First-principles data

Task: estimate the r²SCAN+U result for triclinic Ti₅O₈ [P1].
Answer: bulk modulus K 127 GPa

Task: estimate the r²SCAN+U result for monoclinic Fe₂MoO₄ [C2/m].
Answer: bulk modulus K 183 GPa

Q: What does r2SCAN meta-GGA give for orthorhombic Ni₃Ga₂As [Pmn2₁]?
A: The bulk modulus K is 143 GPa.

Q: What does r2SCAN meta-GGA give for trigonal ZnAl₂Se₄ [P3m1]?
A: The bulk modulus K is 42 GPa.
When ZnAl2Se4 (defect chalcopyrite, I-4) is measured, the bulk modulus is 43.7 GPa (second-order Birch-Murnaghan fit, high-pressure X-ray diffraction).

Task: estimate the r²SCAN+rVV10 result for rhombohedral Cd₃In₂S₆ [R3].
Answer: bulk modulus K 37 GPa

Q: What does r²SCAN+rVV10 give for triclinic ordered PrB₂O₄I₀.₅Cl₀.₅ [P1]?
A: The bulk modulus K is 78 GPa.

Q: What does DFT-LDA give for tetragonal ordered In₀.₅Ga₀.₅Te [I4/mcm]?
A: The bulk modulus K is 33 GPa.

Q: What does r2SCAN meta-GGA give for alpha-NbO2 [I41/a]?
A: The bulk modulus K is 237 GPa.
In experiments on NbO2 (I41/a), the bulk modulus is 230 GPa (distorted rutile (alpha), powder, equation of state from x-ray diffraction).

Task: estimate the r2SCAN meta-GGA result for orthorhombic SiAs₄O₁₂ [Cmmm].
Answer: bulk modulus K 200 GPa

Q: What does r2SCAN meta-GGA give for rock-salt LaP [Fm3̄m] (nonmagnetic calculation)?
A: The bulk modulus K is 76 GPa.
Measurements on LaP (Fm-3m) find a bulk modulus of 67 GPa.

Task: estimate the r²SCAN+U result for tetragonal Mn₃Fe₉O₁₆ [P4̄m2].
Answer: bulk modulus K 173 GPa

Task: estimate the r²SCAN+rVV10 result for monoclinic NiCuCd₂Zn₂ [C2/m].
Answer: bulk modulus K 119 GPa

Task: estimate the r²SCAN+U result for α-Fe₂O₃.
Answer: bulk modulus K 215 GPa
In the lab, Fe2O3 (R-3c) shows a bulk modulus of 219 GPa (corundum type, single crystal, 300 K, single-crystal X-ray diffraction).

Q: What does r²SCAN+rVV10 give for cubic LiLuPtSn [F4̄3m]?
A: The bulk modulus K is 114 GPa.

Q: What does r2SCAN meta-GGA give for rhombohedral W₄Tc [R3̄m]?
A: The bulk modulus K is 319 GPa.

Q: What does r2SCAN meta-GGA give for orthorhombic Mn₅Fe₂S₈ [Aea2]?
A: The bulk modulus K is 43 GPa.

Q: What does r²SCAN+rVV10 give for tetragonal LiTlBr₄ [I4̄]?
A: The bulk modulus K is 12 GPa.

Q: What does r2SCAN meta-GGA give for hexagonal Zr₂VMn₃ [P6₃/mmc]?
A: The bulk modulus K is 78 GPa.

Q: What does DFT-LDA give for hexagonal PaPt₂Sn [P6₃/mmc]?
A: The bulk modulus K is 184 GPa.

Q: What does r2SCAN meta-GGA give for monoclinic Nb₃N [P2₁/m]?
A: The bulk modulus K is 214 GPa.

Task: estimate the r2SCAN meta-GGA result for cubic double perovskite BaBiO₃.
Answer: bulk modulus K 121 GPa
When BaBiO3 (C2/m) is measured, the bulk modulus is 157 GPa (high-pressure X-ray diffraction).

Task: estimate the r2SCAN meta-GGA result for tetragonal AlPS₄ [I4̄].
Answer: bulk modulus K 27 GPa

Q: What does r2SCAN meta-GGA give for rhombohedral Sr₂Be₂Si₁₅ [R3]?
A: The bulk modulus K is 75 GPa.

Q: What does r2SCAN meta-GGA give for tetragonal BaFeZnP₂ [P4/nmm]?
A: The bulk modulus K is 63 GPa.